DFT results

Task: estimate the r2SCAN result for TaAl12 (Im-3).
Answer: calculated band gap 0.00 eV

Q: What does PBE give for the rhombohedral intermetallic CoAl (10-10) surface (R-3m, rhombohedral) (t_film = 6.3 Å)?
A: The calculated band gap is 0.00 eV.
When bulk CoAl (Pm-3m) is measured, the band gap is 0 eV (metallic, no gap).

Task: estimate the LDA result for the trigonal AlGa2AsSb2 (11-20) surface (P3m1, trigonal) (t_film = 6.4 Å).
Answer: calculated band gap 0.18 eV

Task: estimate the HSE06 result for the monoclinic GeSi3C3Sn (010) surface (Cm, monoclinic) (t_film = 10.3 Å).
Answer: calculated band gap 0.00 eV

Q: What does r2SCAN0 give for the orthorhombic Ga5NP3As (100) surface (Imm2, orthorhombic) (t_film = 5.6 Å)?
A: The calculated band gap is 1.30 eV.

Q: What does PBE0@PBE give for the (010) surface plane of orthorhombic calcium zinc fluoride (CaZnF4) (Cmmm, orthorhombic) (t_film = 14.1 Å)?
A: The calculated band gap is 7.68 eV.

Q: What does PBEsol give for orthorhombic barium strontium zirconium oxide (Ba3SrZr2O8) (Amm2, orthorhombic)?
A: The calculated band gap is 3.04 eV.

Task: estimate the r2SCAN result for the wurtzite AlP (10-10) surface (t_film = 6.7 Å).
Answer: calculated band gap 2.16 eV
In experiments on bulk AlP (F-43m), the band gap is 2.45 eV (300 K, indirect).

Q: What does r2SCAN0 give for cubic In2Si2O7 (Fd-3m, cubic)?
A: The calculated band gap is 4.58 eV.

Task: estimate the PBEsol result for the monoclinic Pb4SSeTe2 (010) surface (C2/m, monoclinic) (t_film = 6.6 Å).
Answer: calculated band gap 0.00 eV

Task: estimate the HSE06@PBE result for the (100) surface plane of orthorhombic zirconium oxide (ZrO2) (Pca21, orthorhombic) (t_film = 10.6 Å).
Answer: calculated band gap 5.67 eV
Measurements on bulk ZrO2 (phase not stated) find a band gap of 5.7 eV (approximate).

Task: estimate the PBEsol result for the (110) surface of MoTi (Pm-3m) (6.6 Å film).
Answer: calculated band gap 0.00 eV

Q: What does rev-vdW-DF2 give for a 2D sheet of orthorhombic ordered InCl0.5Br0.5 (Amm2, orthorhombic) (1 ML)?
A: The calculated band gap is 2.42 eV.

Q: What does HSE06@PBE give for the (001) surface of KSbSe2 (P2/c) (6.3 Å film)?
A: The calculated band gap is 1.70 eV.

Task: estimate the HSE06@PBE result for tetragonal rubidium gold oxide (RbAuO) (I4/mmm, tetragonal).
Answer: calculated band gap 2.85 eV

Task: estimate the r2SCAN result for the C49 ZrSi2 (110) surface (t_film = 10.7 Å).
Answer: calculated band gap 0.00 eV
Experiment gives bulk ZrSi2 (Cmcm) a band gap of 0 eV (metallic, no gap).

Q: What does PBE+D3 give for the (110) surface of stishovite (SiO2) (P42/mnm) (12.0 Å film)?
A: The calculated band gap is 3.81 eV.
Measurements on bulk SiO2 (P42/mnm) find an optical gap of 8.75 eV (single crystal, 290 K, optical absorption threshold).

Q: What does HSEsol give for the trigonal HgMgSeTe (11-20) surface (P3m1, trigonal) (t_film = 4.4 Å)?
A: The calculated band gap is 2.87 eV.

Q: What does HSE06@PBE give for α-cristobalite GeO2 (P41212)?
A: The calculated band gap is 5.08 eV.
In the lab, GeO2 (rutile, P42/mnm) shows a band gap of 4.68 eV.

Q: What does HSE06@PBE give for the monoclinic ordered Ga0.8Al0.2As (010) surface (Cm, monoclinic) (t_film = 4.0 Å)?
A: The calculated band gap is 2.30 eV.
When Ga0.8Al0.2As (alloy, F-43m) is measured, the band gap is 1.7 eV (film, host layers of quantum well solar cell).

Task: estimate the revPBE result for the (010) surface of Sb4SeTe5 (C2/m) (4.2 Å film).
Answer: calculated band gap 1.44 eV

Q: What does HSE06@PBE give for a 2D sheet of monoclinic ordered Sb2S1.5Se1.5 (P2/m, monoclinic) (2-layer)?
A: The calculated band gap is 0.61 eV.
In experiments on Sb2S1.5Se1.5 (alloy, Pnma), the band gap is 1.33 eV (nanostructure, optical absorption).

Q: What does HSE06@PBE give for the (100) surface of β-Ga2O3 (C2/m) (17.9 Å film)?
A: The calculated band gap is 3.94 eV.
As measured, bulk Ga2O3 (β, C2/m) has an optical gap of 4.7 eV (single crystal, (100) face, UV transmission).

Q: What does HSE06 give for the (010) surface of TaNbP2 (Imm2) (6.7 Å film)?
A: The calculated band gap is 0.00 eV.

Q: What does PBE+D3(BJ) give for tetragonal ordered CdS0.5Se0.5 (P-4m2, tetragonal)?
A: The calculated band gap is 0.75 eV.

Task: estimate the PBE0@PBE result for a (110) film of BaTe (about 10 Å thick, with Sr for the outermost Ba).
Answer: calculated band gap 3.12 eV

Task: estimate the PBEsol0 result for tetragonal ordered MgS0.5Se0.5 (P-4m2, tetragonal).
Answer: calculated band gap 4.40 eV

Q: What does HSE06@PBE give for the (010) surface plane of monoclinic magnesium cadmium zinc oxide (MgCdZnO3) (Cm, monoclinic) (t_film = 5.0 Å)?
A: The calculated band gap is 3.08 eV.

Q: What does LDA give for a (10-10) film of PtCuSn2 (about 11 Å thick)?
A: The calculated band gap is 0.00 eV.

Task: estimate the PBEsol result for the rhombohedral HgCdSTe (11-20) surface (R3m, rhombohedral) (t_film = 8.7 Å).
Answer: calculated band gap 0.93 eV

Q: What does r2SCAN give for the (100) surface of SnGe4 (C2/m) (12.1 Å film, hydrogen-capped)?
A: The calculated band gap is 0.61 eV.

Q: What does HSE06@PBE give for the monoclinic ordered Ge0.5Si0.5O2 (001) surface (P21, monoclinic) (t_film = 14.1 Å)?
A: The calculated band gap is 4.84 eV.